DFT results

Experiment gives HfN (Fm-3m) a band gap of 0 eV (a metal, no gap). HSE06 predicts that rock-salt hafnium nitride has a theoretical band gap of 0.0 eV.
In the lab, unstrained CaCO3 (R-3c) shows a volume of 12.24 Å³/atom (diffraction). r²SCAN+D4 gives calcite calcium carbonate ((0001) biaxial strain, ε = -0.8%) a volume of 12 Å³ per atom.
MACE-MPA-0 (machine-learned potential) gives the rubidium sodium lead chloride RbNaPb2Cl6 [P4/mmm, No. 123] (3 GPa) a volume of 33 Å³ per atom.
PBE predicts that the calcium aluminum hafnium oxide CaAl2HfO6 [Imm2, No. 44] (8 GPa) has a mean electron effective mass of 1.10 electron masses.
PET-OMat-S (machine-learned potential) gives the tantalum phosphide Ta5P6 [P63/mcm, No. 193] an elastic constant C44 of 88.38 GPa.
HSE06 gives a 2D form of Ge2PBr (in-plane strain: +2.4%, biaxial) an electron affinity of 4.4 eV.
MACE-MPA-0 (machine-learned potential) predicts that YPbPTe [P4/mmm] has an elastic constant C44 of 14.28 GPa, a Poisson's ratio (Hill average) of 0.298, a longitudinal speed of sound in a polycrystal of 3.672 km/s, a transverse speed of sound in a polycrystal of 1.969 km/s and an elastic Debye temperature of 213.3 K.
PBE predicts that a 2D form of NbWSO3 has a theoretical band gap of 0.0 eV.
PBEsol predicts that Hf2ZrSi3N8 [P1, No. 1] ((010) biaxial strain, ε = +2%) has a mean electron effective mass of 1.04 electron masses.
HSE06 predicts that SnGeHfSiO8 [Imm2, No. 44] has a theoretical band gap of 3.8 eV.
LDA predicts that Ga2AlSbAs2 [Cm, No. 8] ((001) biaxial strain, ε = +1%) has a hole mass (harmonic mean over directions) of 0.101 m_e, an energy relative to the unstrained cell of 1.845 meV/atom and a mean in-plane stress, positive in tension of 1.220 GPa.
r²SCAN predicts that vanadium dioxide [Pmc21, No. 26] (3 GPa) (remark: not the ground state; doubtful: the cells may differ in a second way, such as a distortion that only some of them made, so their differences needn't come from the stated change) has a net magnetic moment of 0.0 μB per atom.